First-principles data

| crystal | symmetry | system | experiment | method | remark | result |
|---|---|---|---|---|---|---|
| Sb2Te3 | R-3m | - | shear modulus = 18 GPa (polycrystal, 300 K, resonant ultrasound), Young's modulus = 45 GPa (polycrystal, 300 K, resonant ultrasound) | PBE+D3(BJ) | - | G$_H$ 25.34 GPa; Young's modulus (Voigt–Reuss–Hill average) 62.95 GPa; C$_{11}$ 80.84 GPa; C$_{12}$ 20.65 GPa; C$_{13}$ 28.42 GPa; C$_{33}$ 53.26 GPa |
| hexagonal CsHgSb | No. 194 | - | - | DFT-PBEsol | doubtful | G$_H$ 13.84 GPa; Young's modulus (Voigt–Reuss–Hill average) 34.72 GPa; C$_{11}$ 62.92 GPa; C$_{12}$ 26.93 GPa; C$_{13}$ 8.19 GPa; C$_{33}$ 26.70 GPa |
| tetragonal PdNiAl$_4$ | No. 123 | - | - | PET-OMat-S (machine-learned potential) | - | G$_H$ 53.94 GPa; Young's modulus (Voigt–Reuss–Hill average) 139.0 GPa; C$_{11}$ 208.9 GPa; C$_{12}$ 24.28 GPa; C$_{13}$ 82.75 GPa; C$_{33}$ 196.9 GPa |
| Bi5AsSe3Te3 | P3m1 | - | - | rVV10 | - | G$_H$ 21.68 GPa; Young's modulus (Voigt–Reuss–Hill average) 54.79 GPa; C$_{11}$ 77.95 GPa; C$_{12}$ 22.98 GPa; C$_{13}$ 26.82 GPa; C$_{33}$ 46.96 GPa |
| monoclinic ordered Sn$_{0.5}$Ge$_{0.3}$Si$_{0.2}$ | No. 8 | - | - | GFN1-xTB (tight binding) | - | G$_H$ 23.92 GPa; Young's modulus (Voigt–Reuss–Hill average) 64.18 GPa |
| tetragonal Pb$_2$TiSnO$_6$ | No. 123 | - | - | MACE-MPA-0 (machine-learned potential) | - | G$_H$ 80.81 GPa; Young's modulus (Voigt–Reuss–Hill average) 207.7 GPa; C$_{11}$ 274.2 GPa; C$_{12}$ 109.2 GPa; C$_{13}$ 106.2 GPa; C$_{33}$ 259.2 GPa |
| orthorhombic In$_2$Ga$_2$AlSb$_5$ | No. 44 | - | - | PBE+D3(BJ) | - | G$_H$ 25.07 GPa; Young's modulus (Voigt–Reuss–Hill average) 63.61 GPa; polycrystalline Poisson's ratio ν (Hill average) 0.269; theoretical Vickers hardness (H$_v$, empirical model) 3.786 GPa; polycrystalline longitudinal elastic wave velocity v$_l$ 3.878 km s⁻¹; polycrystalline shear wave velocity 2.181 km s⁻¹ |
| cubic CsKTe | No. 216 | on the lattice of CsKSe | - | DFT-PBEsol | - | G$_H$ 2.70 GPa; Young's modulus (Voigt–Reuss–Hill average) 7.81 GPa; C$_{11}$ 31.41 GPa; C$_{12}$ 23.01 GPa; C$_{44}$ 1.99 GPa |